DFT results

In1 Sb1 Se1 Te2, 2D sheet by r²SCAN+D3(BJ) (remark: doubtful) → electron affinity 4.2 eV
Br2 H1 Mg1 Na1 [Pmmm, orthorhombic], at p = 1.5 GPa by DFT (PBEsol) → lattice constant a 3.660 angstrom, lattice parameter b 3.701 angstrom, c-axis length 7.349 angstrom, theoretical density 3.471 g/cm3, average nearest-neighbor distance ⟨d_NN⟩ 2.435 angstrom, shortest center-to-vertex distance in the H coordination polyhedron 1.830 angstrom
La3 O6 Y1 [Pm, monoclinic], (001) in-plane biaxial strain of -1.5% by SCAN (remark: doubtful) → hole eff. mass (directional harmonic avg.) 1.557 m₀
Ba1 Hf1 O6 Sr1 Ti1 [Pmmm, orthorhombic] by DFT (r2SCAN) → lattice constant a 4.063 angstrom, lattice parameter b 5.710 angstrom, c-axis length 5.713 angstrom, theoretical density 6.857 g/cm3, average nearest-neighbor distance ⟨d_NN⟩ 2.164 angstrom
B1 NaF by DFT (PBE) → lattice constant a 4.716 angstrom, theoretical density 2.659 g/cm3, average nearest-neighbor distance ⟨d_NN⟩ 2.358 angstrom, shortest center-to-vertex distance in the Na coordination polyhedron 2.358 angstrom, maximum first-shell bond length around sodium 2.358 angstrom; vs experiment: a = 4.62 Å (298 K), density = 2.79 g/cm³ (cubic, single crystal, 298 K)
Co3 Ni2 Pd5 [P3m1, trigonal], at p = 5 GPa by SevenNet-0 (machine-learned potential) → V/N 13 A^3/atom
SnSSe [P-3m1] by rev-vdW-DF2 → theoretical density 5.163 g/cm3, average nearest-neighbor distance ⟨d_NN⟩ 2.654 angstrom, lattice constant a 3.774 angstrom, mean Sn-site bond distance (CN = 6) 2.670 angstrom; vs experiment: a = 3.723 Å (CdI2 type (C6))
Be4La2YScO10 [P1], -3% uniaxial strain along [001] by DFT (PBEsol) → V/N 10 A^3/atom
Co3 Ge1 Mo1 Si3 [R3, rhombohedral], at p = 2 GPa by DFT (LDA) → computed band-gap energy 0.0 eV
Nb1 S2 Se2 Ta1, 2D sheet, both in-plane lattice constants changed by -0.8% by DFT (PBE) → DOS within ~0.2 eV of E_F 0.520 states/eV per atom
S1 Sc6 Se4 Te4, 2D sheet by DFT (PBEsol) (remark: doubtful: the gap is so narrow that the bands may be inverted) → hole eff. mass (directional harmonic avg.) 0.231 m₀
wurtzite AlN [P63mc] by DFT (r2SCAN) → lowest zone-center optical phonon frequency (negative if imaginary) 249.6 cm⁻¹
Al1 In7 P3 Sb5 [P3m1, trigonal], biaxially strained by +2.4% in the (0001) plane, cell otherwise fixed by DFT (PBE) → computed band-gap energy 0.0 eV
KI [Pm-3m], +1.6% biaxial strain in the (110) plane by DFT (PBEsol) → hole eff. mass (directional harmonic avg.) 0.786 m₀, strain energy E_s 1.387 meV atom⁻¹, mean in-plane normal stress in the tension-positive convention 0.362 GPa
Al2 Ga1 In1 P4 [Pm, monoclinic], under +4.5% shear between [001] and [100] by PBE0@PBE → computed minimum direct band gap 2.851 eV
tetragonal HfO2 by HSEsol → computed band-gap energy 6.2 eV; vs experiment: HfO2 (amorphous): band gap = 5.7 eV (electron energy loss spectroscopy)
Al1 In1 N2 [Cm, monoclinic], [010] axis strained uniaxially by +1.2% by PBE+D3 → hole eff. mass (directional harmonic avg.) 0.464 m₀
Al3 Cd1 Ga1 Mg1 O8 [R3m, rhombohedral] by DFT (PBE) (remark: doubtful: it includes the strain energy of another functional's geometry) → formation enthalpy -2.6 eV per atom
Ge1 O1 [Pmn2_1, orthorhombic] by rev-vdW-DF2 → V/N 16 A^3/atom
In2 Sn5 [C2/m, monoclinic] by SCAN → DOS within ~0.2 eV of E_F 0.481 states/eV per atom
Zn3SeTe2 [I-4m2] by DFT (LDA) → lowest zone-center optical phonon frequency (negative if imaginary) 52.45 cm⁻¹
Cl1 N1 Pt2 [P-4m2, tetragonal] by DFT (r2SCAN) (remark: doubtful: it includes the strain energy of another functional's geometry) → formation enthalpy 0.3 eV per atom
B2NSb [P-6m2] by DFT (LDA) (remark: without LO-TO splitting) → ω_max(Γ) 1096 cm⁻¹
C1 Pb1 [R-3m, rhombohedral] by DFT (LDA) → V/N 20 A^3/atom
Ge1 Ru1 Si3 W1 [P4mm, tetragonal] by DFT (PBEsol) → V/N 14 A^3/atom
Te1 Zn1 [P6_3mc, hexagonal], uniaxial strain ∥ [0001]: +1%, transverse dimensions constant by rev-vdW-DF2 → computed band-gap energy 1.2 eV; vs experiment: unstrained Te1 Zn1 (zinc blende, F-43m): band gap = 2.25 eV
Cl1 Mg1 P1 V1 [P4/mmm, tetragonal] by DFT (PBE) → largest local magnetic moment (spin contribution) 2.389 μ_B
HfTiV2N4 [P2/m] by SCAN → computed band-gap energy 0.0 eV
B1 InSe by MACE-MPA-0 (machine-learned potential) → formation enthalpy -0.4 eV per atom; vs experiment: InSe (phase not stated): formation enthalpy = -28 kcal/mol (298 K)
AlScTa2O8 [P2], at 12 GPa by PBE0 → computed band-gap energy 6.2 eV
Cl6 Cs2 La1 Na1 [P4/mmm, tetragonal], at p = 8 GPa by DFT (PBEsol) → CBM effective mass 1.01 m₀
MoFe [Cmme], +1% uniaxial strain along [100] by DFT (LDA) → DOS within ~0.2 eV of E_F 0.789 states/eV per atom, spin polarisation of the electronic states near the Fermi level -3.82 %, largest local magnetic moment (spin contribution) 2.153 μ_B